Relaxed structures from a DFT study of Ge on Se's site in PbSe (Fm-3m)

They can include metastable forms and reference structures, such as a clean host or a free molecule. Learned potentials proposed many of the starting structures, and made any amorphous part.

A periodic cell (GePb27Se26, charge -2), relaxed in r2SCAN+rVV10 with forces of up to 0.14 eV/Å left:
54
Lattice="9.2109 0 -9.2109 0 9.2109 -9.2109 9.2109 9.2109 0" pbc="T T T"
Pb 9.238 9.227 -18.399
Pb 12.293 12.283 -18.223
Pb 12.281 9.403 -15.353
Ge 12.284 12.283 -15.35
Pb 15.15 12.275 -15.368
Pb 12.275 15.16 -15.359
Se 15.377 15.368 -15.37
Se 9.195 9.195 -15.334
Pb 9.413 12.28 -15.343
Pb 12.266 12.277 -12.482
Se 9.189 6.155 -12.254
Se 6.134 9.198 -12.291
Pb 9.216 9.225 -12.295
Se 12.27 9.191 -12.255
Pb 15.329 9.22 -12.308
Se 15.366 12.281 -12.272
Pb 9.215 15.338 -12.295
Pb 15.324 15.337 -12.313
Se 12.267 15.371 -12.259
Se 9.179 12.288 -12.243
Se 9.206 3.074 -9.219
Pb 3.077 6.118 -9.193
Pb 9.236 6.133 -9.193
Se 6.172 6.152 -9.236
Se 12.307 6.162 -9.232
Se 3.094 9.193 -9.231
Pb 6.135 9.226 -9.207
Se 9.228 9.205 -9.198
Pb 12.294 9.237 -9.187
Se 15.387 9.2 -9.235
Se 6.184 12.284 -9.246
Pb 9.255 12.286 -9.17
Se 12.298 12.284 -9.207
Pb 15.343 12.28 -9.208
Pb 6.132 15.338 -9.21
Se 9.225 15.369 -9.201
Pb 6.112 6.113 -6.156
Se 6.168 9.191 -6.156
Pb 15.329 9.23 -6.153
Se 6.143 3.07 -6.147
Pb 0.02 6.117 -6.137
Se 3.076 6.131 -6.138
Se 9.194 6.161 -6.122
Pb 9.237 9.239 -6.133
Se 12.29 9.22 -6.137
Se 9.219 12.286 -6.13
Pb 12.278 12.277 -6.144
Se 3.066 3.07 -3.071
Pb 6.097 3.065 -3.114
Pb 3.057 6.111 -3.099
Se 6.133 6.15 -3.082
Pb 12.272 9.231 -3.097
Pb 9.218 12.281 -3.083
Se 9.193 9.204 -3.039

A periodic cell (GePb27Se26), relaxed in r2SCAN+rVV10:
54
Lattice="9.2109 0 -9.2109 0 9.2109 -9.2109 9.2109 9.2109 0" pbc="T T T"
Pb 12.338 12.275 -18.323
Pb 12.279 15.282 -15.353
Pb 15.338 18.393 -15.352
Se 9.21 9.237 -15.344
Pb 12.289 9.282 -15.348
Pb 9.303 12.281 -15.291
Ge 12.285 12.316 -15.345
Se 15.392 15.376 -15.321
Pb 12.222 12.253 -12.383
Pb 9.191 3.074 -12.265
Se 9.24 6.154 -12.273
Se 6.167 9.229 -12.256
Pb 9.213 9.181 -12.302
Pb 15.345 9.211 -12.284
Se 9.268 12.304 -12.3
Pb 15.35 15.348 -12.281
Pb 12.281 18.401 -12.295
Se 12.304 9.248 -12.25
Se 15.41 12.293 -12.223
Se 12.314 15.378 -12.244
Se 9.19 3.078 -9.234
Pb 9.217 6.134 -9.208
Se 12.285 6.144 -9.204
Pb 3.07 6.153 -9.186
Se 6.15 6.152 -9.183
Pb 15.342 6.177 -9.189
Se 3.079 9.229 -9.211
Pb 6.12 9.18 -9.212
Se 9.219 9.227 -9.203
Pb 12.266 9.187 -9.2
Se 15.362 9.231 -9.189
Se 6.12 12.302 -9.16
Pb 9.213 12.282 -9.209
Se 12.254 12.301 -9.176
Pb 15.365 12.282 -9.231
Se 9.214 15.352 -9.208
Pb 9.225 9.186 -6.155
Pb 6.043 12.251 -6.207
Se 9.242 12.306 -6.165
Se 6.149 3.116 -6.09
Se 3.093 6.118 -6.121
Se 9.22 6.145 -6.138
Pb 0.029 6.159 -6.14
Pb 6.112 6.161 -6.127
Se 6.176 9.253 -6.117
Se 12.295 9.262 -6.128
Pb 12.282 12.237 -6.14
Se 3.125 3.113 -3.065
Pb 6.138 3.07 -3.073
Pb 3.085 6.16 -3.099
Pb 9.235 6.181 -3.074
Se 9.233 9.233 -3.062
Se 6.175 6.147 -3.036
Pb 9.21 9.207 -0.002

A periodic cell (GePb27Se26, charge +2), relaxed in r2SCAN+rVV10:
54
Lattice="9.2109 0 -9.2109 0 9.2109 -9.2109 9.2109 9.2109 0" pbc="T T T"
Ge 12.926 13.12 -15.491
Se 9.196 9.225 -15.382
Se 14.807 14.742 -15.365
Pb 12.356 9.35 -15.348
Pb 15.355 18.342 -15.317
Pb 9.204 3.067 -12.272
Se 9.174 6.13 -12.327
Se 6.133 9.136 -12.278
Pb 9.228 9.189 -12.28
Se 12.292 9.316 -12.304
Se 9.254 12.287 -12.312
Pb 12.293 12.321 -12.271
Se 12.236 15.45 -12.275
Pb 12.269 6.256 -12.192
Pb 3.083 9.245 -12.249
Pb 6.224 12.195 -12.187
Se 15.38 12.181 -12.239
Pb 15.339 15.27 -12.21
Pb 9.213 15.367 -12.216
Se 12.323 12.373 -9.393
Se 9.258 3.055 -9.255
Pb 9.199 12.259 -9.257
Se 6.094 6.033 -9.239
Pb 9.219 6.129 -9.221
Pb 3.063 6.217 -9.225
Se 12.247 6.199 -9.208
Pb 6.181 9.118 -9.22
Se 15.328 9.113 -9.193
Se 9.194 9.186 -9.229
Pb 12.3 9.239 -9.225
Se 3.055 9.281 -9.243
Se 6.158 12.172 -9.216
Pb 15.401 12.183 -9.225
Pb 6.144 15.25 -9.204
Se 9.18 15.323 -9.244
Pb 9.22 18.405 -9.212
Pb 9.136 3.041 -6.161
Se 9.004 6.116 -6.177
Se 12.296 9.592 -6.176
Se 9.391 12.319 -6.199
Se 6.273 2.827 -6.131
Pb 3.047 3.194 -6.102
Pb 6.106 6.034 -6.092
Pb 0.074 6.201 -6.126
Se 2.933 6.445 -6.139
Pb 11.909 6.53 -6.064
Se 6.1 8.918 -6.134
Pb 9.24 9.241 -6.147
Pb 6.361 11.867 -6.042
Se 9.212 9.223 -3.117
Se 3.108 3.181 -3.008
Se 6.08 6.032 -3.018
Pb 6.177 9.119 -2.989
Pb 3.108 3.06 -0.08

A periodic cell (GePb27Se26, charge +2, atomic moments summing to 1.1 μB), relaxed in r2SCAN+rVV10:
54
Lattice="9.2109 0 -9.2109 0 9.2109 -9.2109 9.2109 9.2109 0" pbc="T T T"
Pb 9.223 9.215 -18.403
Pb 12.338 12.358 -18.39
Se 9.148 9.184 -15.393
Ge 13.124 13.111 -15.449
Se 14.951 14.911 -15.399
Pb 9.231 6.146 -15.325
Pb 9.136 12.212 -15.339
Pb 15.365 18.338 -15.314
Se 9.168 6.13 -12.337
Se 6.108 9.163 -12.328
Se 12.262 9.263 -12.349
Se 15.377 12.207 -12.285
Se 9.217 12.28 -12.338
Pb 12.361 12.352 -12.309
Se 12.224 15.433 -12.323
Pb 9.271 3.08 -12.196
Pb 6.154 6.1 -12.223
Pb 12.291 6.215 -12.185
Pb 9.244 9.199 -12.239
Pb 3.102 9.257 -12.176
Pb 6.211 12.233 -12.164
Pb 9.212 15.367 -12.199
Pb 9.25 12.279 -9.274
Se 12.252 12.335 -9.341
Se 9.17 3.064 -9.249
Se 6.055 6.081 -9.25
Pb 9.198 6.148 -9.223
Pb 3.067 6.195 -9.24
Se 12.198 6.204 -9.24
Pb 6.162 9.158 -9.213
Se 9.147 9.2 -9.247
Se 15.281 9.153 -9.215
Se 3.009 9.258 -9.227
Pb 12.3 9.274 -9.249
Se 6.113 12.222 -9.227
Pb 15.382 12.226 -9.23
Pb 6.125 15.279 -9.191
Se 9.126 15.332 -9.236
Se 6.251 2.881 -6.168
Se 9.064 6.111 -6.184
Se 2.927 6.298 -6.177
Se 6.078 8.998 -6.168
Se 12.245 9.402 -6.191
Se 9.374 12.272 -6.199
Pb 6.152 6.062 -6.081
Pb 11.969 6.514 -6.07
Pb 3.094 9.176 -6.112
Pb 9.232 9.19 -6.121
Pb 3.115 3.134 -6.038
Pb 6.492 11.905 -5.998
Se 3.078 3.132 -3.055
Se 6.087 6.074 -3.098
Se 9.185 9.217 -3.132
Pb 6.186 9.135 -2.961

A periodic cell (GePb27Se26, charge +4), relaxed in r2SCAN+rVV10 with forces of up to 0.11 eV/Å left:
54
Lattice="9.2109 0 -9.2109 0 9.2109 -9.2109 9.2109 9.2109 0" pbc="T T T"
Pb 6.224 9.245 -15.352
Se 15.377 15.392 -15.374
Pb 9.258 6.229 -15.326
Se 9.346 9.353 -15.185
Ge 10.91 11.018 -13.975
Se 12.082 9.343 -12.442
Se 9.277 12.031 -12.353
Se 9.23 6.004 -12.32
Pb 6.213 6.182 -12.263
Pb 12.322 6.209 -12.281
Pb 3.127 9.239 -12.26
Se 6.071 9.228 -12.32
Pb 6.184 12.31 -12.275
Se 15.406 12.286 -12.303
Se 12.294 15.434 -12.324
Pb 9.242 15.353 -12.25
Pb 9.033 8.974 -12.036
Pb 12.577 12.569 -12.04
Pb 6.212 3.102 -9.269
Se 9.225 3.066 -9.266
Pb 3.122 6.226 -9.258
Se 12.283 6.183 -9.255
Se 3.064 9.242 -9.284
Se 6.149 6.152 -9.238
Pb 9.253 6.193 -9.22
Pb 0.04 9.204 -9.222
Pb 6.201 9.235 -9.211
Pb 12.352 9.243 -9.236
Se 15.351 9.247 -9.233
Se 6.158 12.303 -9.236
Pb 9.226 12.314 -9.226
Se 12.286 12.32 -9.204
Se 9.23 15.341 -9.235
Se 9.222 9.22 -9.125
Pb 8.969 3.348 -6.43
Pb 3.358 9.002 -6.385
Se 6.128 3.105 -6.153
Pb 3.151 3.164 -6.204
Se 3.085 6.183 -6.177
Se 9.233 6.213 -6.177
Pb 12.383 6.325 -6.181
Se 6.216 9.232 -6.166
Se 12.336 9.195 -6.207
Pb 6.286 12.369 -6.195
Se 9.176 12.351 -6.164
Pb 6.233 6.224 -6.133
Pb 9.255 9.236 -6.117
Pb 0.025 3.057 -3.071
Se 6.145 6.141 -3.106
Se 3.096 3.139 -3.042
Se 9.175 9.12 -3.038
Pb 6.218 9.201 -3.042
Pb 3.151 3.17 -0.145
Pb 6.208 6.199 -0.011

A periodic cell (GePb27Se26, charge -1, atomic moments summing to 0.6 μB), relaxed in r2SCAN+rVV10:
54
Lattice="9.2109 0 -9.2109 0 9.2109 -9.2109 9.2109 9.2109 0" pbc="T T T"
Pb 12.308 12.291 -18.326
Pb 12.283 9.318 -15.367
Ge 12.291 12.28 -15.367
Pb 15.219 12.263 -15.414
Pb 12.262 15.232 -15.383
Se 15.39 15.365 -15.35
Se 9.204 9.206 -15.345
Pb 9.33 12.292 -15.326
Pb 12.225 12.262 -12.442
Se 9.215 6.151 -12.269
Se 6.155 9.212 -12.277
Pb 9.208 9.2 -12.31
Se 12.293 9.214 -12.261
Se 9.228 12.287 -12.275
Se 15.39 12.282 -12.253
Pb 18.406 12.284 -12.291
Pb 15.321 15.341 -12.318
Se 12.291 15.367 -12.258
Se 9.206 3.077 -9.23
Pb 3.073 6.138 -9.207
Se 6.166 6.147 -9.216
Pb 9.217 6.133 -9.216
Se 12.297 6.14 -9.231
Pb 15.338 6.146 -9.211
Se 3.087 9.205 -9.233
Pb 6.119 9.2 -9.223
Se 9.226 9.214 -9.208
Pb 12.278 9.209 -9.206
Se 15.377 9.209 -9.216
Se 6.154 12.283 -9.206
Pb 9.217 12.286 -9.207
Se 12.281 12.276 -9.2
Pb 15.352 12.28 -9.233
Se 9.226 15.36 -9.208
Pb 6.1 6.131 -6.154
Pb 9.234 9.212 -6.155
Pb 15.32 9.206 -6.159
Se 9.234 12.281 -6.154
Pb 12.275 12.273 -6.163
Se 6.151 3.077 -6.119
Pb 0.018 6.143 -6.149
Se 3.087 6.117 -6.138
Se 9.204 6.142 -6.134
Se 6.177 9.214 -6.139
Se 12.294 9.237 -6.144
Se 3.104 3.082 -3.068
Pb 6.109 3.071 -3.109
Pb 3.063 6.136 -3.121
Se 6.156 6.147 -3.063
Pb 9.217 6.154 -3.089
Pb 6.124 9.213 -3.094
Se 9.215 9.215 -3.057
Pb 12.269 9.208 -3.115
Pb 0.009 0.01 -0.001

A periodic cell (GePb27Se26, charge +1, atomic moments summing to 0.6 μB), relaxed in r2SCAN+rVV10 with forces of up to 0.12 eV/Å left:
54
Lattice="9.2109 0 -9.2109 0 9.2109 -9.2109 9.2109 9.2109 0" pbc="T T T"
Pb 12.348 12.331 -18.372
Se 9.184 9.219 -15.385
Ge 12.825 12.962 -15.387
Se 14.775 14.718 -15.386
Pb 9.286 6.207 -15.336
Pb 12.391 9.387 -15.335
Pb 15.383 18.343 -15.314
Se 9.171 6.135 -12.324
Se 6.128 9.152 -12.311
Pb 9.259 9.207 -12.263
Se 12.28 9.298 -12.326
Se 15.378 12.193 -12.264
Se 9.239 12.288 -12.318
Pb 12.343 12.365 -12.316
Pb 15.34 15.277 -12.259
Se 12.23 15.44 -12.282
Pb 12.284 6.231 -12.211
Pb 3.105 9.272 -12.224
Pb 6.2 12.214 -12.202
Pb 9.217 15.361 -12.203
Se 6.091 6.05 -9.278
Pb 9.248 12.274 -9.254
Se 12.296 12.352 -9.3
Se 9.228 3.056 -9.245
Pb 9.216 6.131 -9.223
Pb 3.072 6.209 -9.221
Se 12.235 6.199 -9.249
Pb 6.177 9.119 -9.222
Se 15.317 9.122 -9.217
Pb 0.034 9.209 -9.187
Se 9.178 9.188 -9.236
Se 3.043 9.269 -9.238
Pb 12.317 9.277 -9.218
Se 6.153 12.184 -9.237
Pb 15.387 12.197 -9.24
Pb 6.108 15.237 -9.159
Se 9.153 15.326 -9.235
Se 6.3 2.822 -6.159
Se 8.99 6.111 -6.176
Se 2.914 6.444 -6.163
Se 6.082 8.916 -6.169
Se 12.286 9.552 -6.178
Se 9.385 12.317 -6.188
Pb 9.171 3.057 -6.147
Pb 3.072 3.208 -6.089
Pb 6.098 6.022 -6.085
Pb 11.942 6.447 -6.083
Pb 9.286 9.256 -6.13
Pb 6.332 11.88 -6.062
Se 6.093 6.054 -3.063
Se 9.199 9.223 -3.125
Pb 0.044 3.078 -3.046
Se 3.094 3.155 -3.031
Pb 6.179 9.12 -2.979

A periodic cell (GePb27Se26), relaxed in r2SCAN+rVV10 with forces of up to 0.13 eV/Å left:
54
Lattice="9.2109 0 -9.2109 0 9.2109 -9.2109 9.2109 9.2109 0" pbc="T T T"
Pb 9.24 9.229 -18.408
Pb 15.273 15.217 -18.354
Pb 12.334 12.372 -18.261
Pb 12.408 9.468 -15.352
Ge 12.723 12.818 -15.373
Se 14.748 14.695 -15.38
Pb 9.285 6.22 -15.337
Se 9.201 9.214 -15.346
Pb 9.242 12.307 -15.348
Pb 15.375 18.349 -15.34
Pb 12.379 12.419 -12.466
Se 9.194 6.151 -12.28
Se 6.154 9.146 -12.309
Pb 9.263 9.232 -12.269
Se 12.3 9.286 -12.301
Se 15.418 12.204 -12.269
Se 9.246 12.297 -12.283
Pb 15.315 15.267 -12.308
Se 12.256 15.461 -12.265
Pb 12.278 6.216 -12.238
Pb 6.161 12.223 -12.24
Pb 9.205 15.358 -12.203
Se 6.118 6.063 -9.285
Se 12.249 6.214 -9.254
Pb 6.144 9.131 -9.253
Se 6.186 12.187 -9.252
Pb 15.348 12.203 -9.264
Se 9.214 3.066 -9.195
Pb 9.193 6.134 -9.229
Pb 3.058 6.185 -9.237
Se 15.34 9.116 -9.218
Se 3.061 9.245 -9.212
Se 9.187 9.19 -9.196
Pb 12.294 9.319 -9.233
Pb 9.276 12.278 -9.25
Se 12.3 12.329 -9.196
Se 9.165 15.34 -9.195
Se 6.345 2.807 -6.158
Se 6.082 8.893 -6.162
Se 12.294 9.496 -6.15
Pb 3.075 3.208 -6.121
Pb 6.065 5.992 -6.12
Se 8.958 6.1 -6.135
Se 2.909 6.444 -6.147
Pb 11.932 6.362 -6.135
Pb 9.29 9.261 -6.134
Pb 6.276 11.878 -6.128
Se 9.366 12.295 -6.143
Se 3.116 3.147 -3.089
Se 6.128 6.074 -3.074
Se 9.211 9.222 -3.078
Pb 3.092 0.115 -3.041
Pb 0.08 3.084 -3.047
Pb 6.152 9.13 -3.01

A periodic cell (GePb27Se26), relaxed in r2SCAN+rVV10 with forces of up to 0.14 eV/Å left:
54
Lattice="9.2109 0 -9.2109 0 9.2109 -9.2109 9.2109 9.2109 0" pbc="T T T"
Pb 9.279 9.245 -18.35
Pb 12.364 12.348 -18.264
Pb 15.288 15.211 -18.314
Se 9.186 9.218 -15.386
Ge 12.68 12.778 -15.42
Se 14.718 14.691 -15.409
Pb 9.303 6.247 -15.317
Pb 6.248 9.179 -15.297
Pb 12.441 9.484 -15.32
Pb 9.369 12.374 -15.29
Se 12.255 9.272 -12.355
Pb 12.404 12.39 -12.44
Se 9.144 6.149 -12.319
Se 6.104 9.145 -12.344
Se 15.375 12.188 -12.287
Se 9.194 12.296 -12.325
Pb 15.346 15.286 -12.282
Se 12.202 15.441 -12.295
Pb 12.294 6.202 -12.226
Pb 3.132 9.31 -12.213
Pb 9.295 9.253 -12.228
Pb 6.189 12.226 -12.21
Pb 9.22 15.379 -12.161
Se 6.071 6.049 -9.323
Se 12.209 6.184 -9.291
Se 3.016 9.221 -9.261
Se 6.135 12.181 -9.267
Se 12.246 12.307 -9.258
Se 9.174 3.054 -9.242
Pb 9.231 6.138 -9.204
Pb 3.083 6.171 -9.206
Pb 6.181 9.133 -9.209
Se 15.296 9.109 -9.241
Se 9.148 9.176 -9.243
Pb 12.341 9.307 -9.203
Pb 15.391 12.203 -9.21
Pb 9.302 12.305 -9.204
Se 9.109 15.331 -9.222
Se 6.36 2.831 -6.185
Se 8.954 6.092 -6.171
Se 2.908 6.424 -6.185
Se 6.063 8.904 -6.199
Se 12.278 9.487 -6.199
Se 9.363 12.3 -6.192
Pb 3.128 3.213 -6.115
Pb 6.079 6.001 -6.067
Pb 11.943 6.366 -6.062
Pb 9.347 9.315 -6.097
Pb 6.299 11.894 -6.033
Se 3.065 3.131 -3.155
Se 6.075 6.058 -3.102
Se 9.167 9.217 -3.123
Pb 0.109 3.109 -3.008
Pb 6.193 9.137 -2.953

A periodic cell (GePb64Se63), relaxed in r2SCAN+rVV10:
128
Lattice="-12.2813 0 12.2813 0 12.2813 12.2813 -12.2813 12.2813 0" pbc="T T T"
Pb -6.137 6.132 0.015
Pb -9.207 9.213 0.024
Pb -6.119 3.073 3.066
Se -3.036 3.076 3.072
Pb -9.205 6.146 3.078
Se -6.134 6.135 3.085
Pb -12.257 9.214 3.076
Se -9.202 9.169 3.079
Pb -6.152 9.221 3.081
Pb -15.34 12.286 3.078
Se -12.287 12.292 3.081
Pb -12.184 15.339 3.166
Pb -12.267 6.133 6.145
Se -9.197 6.135 6.148
Se -3.059 6.141 6.149
Pb -6.133 6.167 6.148
Pb -15.346 9.211 6.143
Se -12.27 9.21 6.145
Pb -9.2 9.22 6.13
Se -15.34 12.291 6.149
Se -12.263 15.355 6.136
Pb -9.216 3.074 6.165
Se -6.128 3.074 6.153
Pb -3.082 3.074 6.153
Se -6.127 9.227 6.154
Pb -12.269 12.247 6.152
Pb -18.41 12.263 6.154
Se -9.208 12.29 6.165
Pb -12.268 3.074 9.25
Se -9.21 3.076 9.243
Pb -6.131 3.074 9.199
Pb -15.344 6.142 9.219
Se -12.277 6.143 9.215
Pb -9.206 6.141 9.228
Se -6.133 6.141 9.223
Pb -18.421 9.21 9.216
Se -15.344 9.216 9.22
Pb -12.266 9.21 9.224
Se -9.203 9.216 9.22
Pb -6.14 9.22 9.217
Se -3.062 9.215 9.22
Pb -21.485 12.287 9.223
Se -18.414 12.29 9.223
Pb -15.343 12.278 9.22
Se -12.274 12.29 9.217
Pb -9.201 12.288 9.209
Se -6.13 12.288 9.223
Se -15.344 15.356 9.219
Pb -12.277 15.355 9.236
Se -9.199 15.354 9.191
Pb -15.343 18.434 9.22
Se -12.273 18.422 9.215
Pb -12.279 0.028 12.284
Pb -15.313 3.074 12.294
Se -12.283 3.073 12.28
Se -15.348 6.143 12.286
Pb -12.271 6.118 12.293
Se -9.201 6.142 12.274
Pb -6.141 6.18 12.287
Se -18.418 9.209 12.293
Pb -15.34 9.21 12.297
Se -12.279 9.206 12.285
Pb -9.207 9.205 12.308
Se -6.136 9.22 12.294
Pb -18.412 12.246 12.294
Se -21.482 12.29 12.276
Se -15.347 12.29 12.29
Pb -12.274 12.262 12.29
Se -9.21 12.296 12.292
Pb -6.14 12.296 12.293
Se -3.07 12.287 12.289
Se -18.426 15.354 12.302
Pb -15.328 15.355 12.285
Se -12.279 15.356 12.285
Pb -9.194 15.352 12.267
Se -6.156 15.355 12.312
Se -15.348 18.422 12.29
Pb -12.279 18.447 12.284
Se -9.209 18.418 12.284
Pb -15.342 21.5 12.297
Se -12.278 21.508 12.286
Pb -21.399 15.338 12.381
Pb -21.501 12.399 15.343
Pb -18.515 15.364 15.266
Pb -15.335 6.142 15.358
Se -12.29 6.142 15.363
Se -15.344 9.216 15.36
Pb -12.255 9.205 15.357
Pb -6.152 9.21 15.363
Se -9.206 9.266 15.358
Se -18.398 12.291 15.355
Pb -15.354 12.288 15.362
Se -12.272 12.297 15.354
Pb -9.204 12.281 15.359
Se -6.13 12.294 15.365
Ge -21.488 15.359 15.356
Se -15.376 15.354 15.365
Pb -12.295 15.353 15.369
Se -9.205 15.357 15.359
Pb -21.473 18.311 15.371
Se -18.402 18.42 15.357
Pb -15.353 18.423 15.361
Se -12.28 18.419 15.354
Se -15.345 21.497 15.36
Pb -21.577 15.364 18.329
Pb -12.276 6.18 18.423
Pb -15.346 9.221 18.424
Se -12.269 9.221 18.427
Pb -9.2 9.21 18.412
Pb -18.418 12.31 18.426
Se -15.34 12.288 18.433
Pb -12.27 12.297 18.423
Se -9.198 12.294 18.433
Se -18.405 15.355 18.439
Pb -15.381 15.355 18.422
Se -12.252 15.356 18.407
Se -21.487 18.421 18.442
Pb -18.413 18.397 18.431
Se -15.337 18.425 18.431
Se -18.409 21.486 18.434
Pb -15.344 12.289 21.501
Se -12.275 12.287 21.493
Pb -18.424 15.355 21.464
Se -15.345 15.356 21.5
Pb -21.484 18.421 21.491
Se -18.413 18.425 21.507
Pb -24.548 21.5 21.503
Se -21.484 21.497 21.5

A periodic cell (GePb64Se63, charge +2), relaxed in r2SCAN+rVV10:
128
Lattice="-12.2813 0 12.2813 0 12.2813 12.2813 -12.2813 12.2813 0" pbc="T T T"
Pb -6.09 3.073 3.06
Se -2.9 3.07 3.057
Se -6.231 6.064 3.086
Pb -3.165 6.141 3.072
Pb -9.219 6.176 3.075
Pb -6.124 9.145 3.083
Pb -12.311 9.27 3.067
Se -9.218 9.393 3.07
Pb -15.305 12.251 3.066
Se -12.267 12.314 3.061
Se -6.117 3.045 6.119
Pb -9.184 3.111 6.141
Se -3.123 6.134 6.136
Se -9.243 6.172 6.131
Se -12.281 9.235 6.137
Se -15.344 12.276 6.138
Pb -12.273 12.292 6.13
Se -9.203 12.337 6.126
Pb -15.342 15.339 6.142
Se -12.243 15.38 6.134
Pb -6.15 6.139 6.192
Pb -12.294 6.17 6.161
Pb -0.065 6.177 6.192
Pb -9.214 9.241 6.164
Se -6.144 9.181 6.154
Pb -3.07 9.214 6.16
Pb -18.399 12.253 6.158
Pb -6.126 12.254 6.17
Se -9.172 15.385 9.01
Pb -9.204 0.002 9.208
Pb -12.278 3.086 9.211
Se -12.304 6.157 9.205
Pb -18.407 9.201 9.207
Se -15.351 9.209 9.206
Pb -12.283 9.238 9.21
Se -9.209 9.248 9.21
Pb -6.133 9.206 9.233
Se -3.07 9.207 9.212
Se -18.411 12.268 9.207
Pb -15.328 12.267 9.207
Se -12.271 12.302 9.197
Pb -9.204 12.294 9.189
Se -6.132 12.266 9.211
Pb -18.356 15.328 9.209
Se -15.318 15.349 9.201
Pb -12.275 15.365 9.19
Pb -15.357 18.426 9.23
Se -12.304 18.44 9.21
Se -9.183 3.103 9.296
Se -6.174 6.118 9.27
Pb -9.233 6.199 9.251
Pb -12.267 12.295 12.249
Pb -21.427 15.325 12.195
Se -18.368 15.308 12.244
Pb -12.281 0.017 12.275
Se -12.225 3.091 12.275
Se -15.395 6.13 12.264
Pb -6.184 6.106 12.283
Pb -12.314 6.154 12.259
Se -9.258 6.172 12.291
Se -18.43 9.168 12.277
Pb -15.345 9.2 12.267
Se -12.279 9.23 12.283
Pb -9.207 9.243 12.28
Se -6.149 9.184 12.296
Pb -18.393 12.222 12.253
Se -21.478 12.324 12.282
Se -15.34 12.275 12.284
Pb -6.125 12.262 12.267
Se -3.065 12.278 12.27
Se -9.198 12.358 12.263
Pb -15.291 15.341 12.253
Se -6.113 15.323 12.282
Se -12.204 15.373 12.269
Pb -9.187 15.383 12.273
Se -15.389 18.406 12.283
Pb -12.306 18.449 12.273
Pb -6.147 18.399 12.282
Se -9.246 18.462 12.284
Pb -15.354 21.478 12.294
Se -12.278 21.513 12.273
Pb -12.281 3.16 15.339
Pb -12.322 9.296 15.345
Se -9.2 9.471 15.344
Se -18.419 12.103 15.345
Pb -21.443 12.269 15.347
Se -12.29 12.3 15.34
Pb -9.208 12.367 15.341
Pb -18.094 14.997 15.302
Se -15.091 15.347 15.346
Pb -12.199 15.376 15.347
Se -9.069 15.511 15.32
Ge -20.719 16.131 15.26
Se -18.942 17.938 15.348
Se -12.401 18.442 15.347
Se -12.514 6.156 15.351
Se -15.347 9.205 15.35
Pb -6.171 9.26 15.36
Pb -15.289 12.231 15.351
Se -6.122 12.186 15.35
Pb -15.31 18.38 15.351
Se -15.362 21.478 15.351
Pb -9.611 6.465 15.455
Se -12.281 9.235 18.406
Pb -9.209 9.28 18.444
Se -15.342 12.278 18.409
Pb -12.271 12.304 18.434
Se -9.196 12.364 18.424
Se -18.366 15.318 18.408
Pb -15.307 15.345 18.427
Pb -21.526 15.411 18.399
Se -12.199 15.375 18.418
Se -15.394 18.405 18.404
Se -18.43 21.464 18.415
Pb -15.355 21.478 18.414
Pb -18.462 18.381 18.459
Se -21.563 18.478 18.463
Pb -12.287 9.241 21.491
Pb -15.332 12.268 21.489
Se -12.273 12.303 21.483
Pb -18.373 15.328 21.456
Se -15.319 15.348 21.48
Se -18.446 18.403 21.454
Pb -15.355 18.425 21.487
Pb -21.51 18.476 21.496
Se -21.489 21.523 21.488
Pb -15.326 15.338 24.535
Pb -21.497 21.509 24.546
